{"compound": "Nb", "space_group": "Fddd, No. 70", "system": "+1.5% biaxial strain in the (010) plane, other dimensions held", "method": "GFN1-xTB (tight binding)", "remark": "doubtful: it relaxed to a cell whose proportions differ from the given one's by over 8%; without LO-TO splitting", "highest-frequency Γ mode without LO–TO splitting [cm-1]": 96}
{"compound": "Ba3 Bi2 Ca2 O2", "space_group": "P-4m2, No. 115", "system": "on the lattice of Sr3Ca2Bi2O2", "method": "DFT-PBEsol", "remark": "without LO-TO splitting", "highest-frequency Γ mode without LO–TO splitting [cm-1]": 384}
{"compound": "LaNi2P2", "space_group": "I4/mmm", "system": "at 2.5 GPa", "method": "PET-OMat-S (machine-learned potential)", "volume per atom [Å3/atom]": 15.2, "lab value": "LaNi2P2 (I4/mmm) at ambient pressure: volume 15.47 Å³/atom (diffraction)"}
{"compound": "Al1 Ga2 N4 Sc1", "space_group": "P-42m, No. 111", "method": "PET-OMat-S (machine-learned potential)", "remark": "without LO-TO splitting", "highest-frequency Γ mode without LO–TO splitting [cm-1]": 675}